C13H16Ru (P-1): calculated and measured properties

Volume. Calculations give 7.929 Å³/atom with PET-OMAD-S+D3(BJ) (machine-learned potential), 8.2 Å³/atom with r²SCAN+rVV10, 8.319 Å³/atom with rVV10, 8.294 Å³/atom with r²SCAN+D3(BJ) and 8.283 Å³/atom with optB88-vdW. In the lab it is 8.54 Å³/atom (100 K, diffraction).